Simulation summary

According to revTPSS, TiHfCaSrO<sub>6</sub> (F-43m, cubic) (remark: doubtful) has a hole effective mass m<sub>h</sub>* harmonically averaged over directions of 1.172 m0.
At the PBE+D3(BJ) level, 1T-titanium diselenide (under an applied pressure of 4 GPa) shows a near-Fermi-level density of states (DOS, window half-width ≈ 0.2 eV) of 0.318 states/eV per atom and an average v<sub>F</sub> of 4.655 10⁵ m/s.
According to PBE, Ge<sub>3</sub>SiO<sub>8</sub> (Cmmm, orthorhombic) (biaxially strained by +0.5% in the (100) plane) has a static k value of 15.0.
At the LDA level, InAlO<sub>3</sub> (R3c, rhombohedral) shows a unit cell dimension a of 5.100 angstrom, a unit-cell edge length c of 13.19 angstrom, a theoretical density of 6.365 g/cm^3, an average nearest-neighbor distance of 1.916 angstrom, a d<sub>min</sub>(O–first shell) of 1.874 angstrom and a maximum distance from O to its first-shell neighbors of 2.264 angstrom.
At the WC level, rock-salt NbC (Fm-3m) (on the lattice of NbN) (remark: without LO-TO splitting) shows a top zone-centre optical mode of 587 cm^-1. Experimentally, unstrained NbC (Fm-3m) has a zone-centre TO phonon of 17 THz (zone-centre optical mode, TO and LO not distinguished).
According to r2SCAN, cubic strontium titanate (Pm-3m, cubic) (under an applied pressure of 4.5 GPa) has a ν<sub>VRH</sub> of 0.242, a polycrystalline longitudinal sound velocity of 8.554 km s⁻¹, a polycrystalline shear wave velocity of 4.990 km s⁻¹ and a θ<sub>D</sub> from the mean sound velocity of 726.7 K. In experiments on SrTiO3 (Pm-3m), the Debye temperature is 515 K (from heat capacity below 9 K, on a single crystal). In experiments on SrTiO3 (perovskite structure, Pm-3m) at ambient pressure, the longitudinal speed of sound is 8.03 km/s (polycrystal). In experiments on SrTiO3 (perovskite, Pm-3m) at ambient pressure, the transverse speed of sound is 4.778 km/s (298 K, Hill average of single-crystal elastic constants, ultrasonic pulse). In experiments on SrTiO3 (perovskite, cubic, Pm-3m) at ambient pressure, the Poisson's ratio is 0.226 (298 K, Hill average of single-crystal constants, ultrasonic pulse).
According to PBE+D3(BJ), Sn<sub>2</sub>Ti<sub>2</sub>S<sub>5</sub>Te<sub>3</sub> (Pm, monoclinic) (biaxially strained by -1.2% in the (001) plane) has a unit cell dimension a of 6.412 angstrom, a b lattice parameter of 3.579 angstrom, a unit-cell edge length c of 12.23 angstrom, a theoretical density of 5.184 g/cm^3, an average nearest-neighbor distance of 2.547 angstrom and a d<sub>min</sub>(Ti–first shell) of 2.360 angstrom.
According to PBEsol, Hg4S3Te (P-4m2) (Pmm2 order) has a total energy with respect to the P-4m2-ordered phase of 0.000 meV/atom.
At the LDA level, delafossite copper indium oxide (R-3m, rhombohedral) shows an average volume per atom of 13.4 Å^3/atom. Experiment gives it a volume of 13.60 Å³/atom (diffraction).
According to PBEsol, rock-salt zirconium nitride (Fm-3m, cubic) (-2.4% [110] uniaxial strain) has a near-Fermi-level density of states (DOS, window half-width ≈ 0.2 eV) of 0.317 states/eV per atom, an average v<sub>F</sub> of 10.32 10⁵ m/s, a strain energy per atom of 7.036 meV/atom and a σ<sub>uniaxial</sub> (tensile > 0) of -8.266 GPa.
According to LDA, Al<sub>3</sub>Cu<sub>2</sub>Ir (Fmm2, orthorhombic) (under an applied pressure of 3 GPa) has a near-Fermi-level density of states (DOS, window half-width ≈ 0.2 eV) of 0.324 states/eV per atom.
According to PBE, CdCuS<sub>2</sub> (P-4m2, tetragonal) (under an applied pressure of 6 GPa) has a near-Fermi-level density of states (DOS, window half-width ≈ 0.2 eV) of 0.699 states/eV per atom and an average v<sub>F</sub> of 3.274 10⁵ m/s.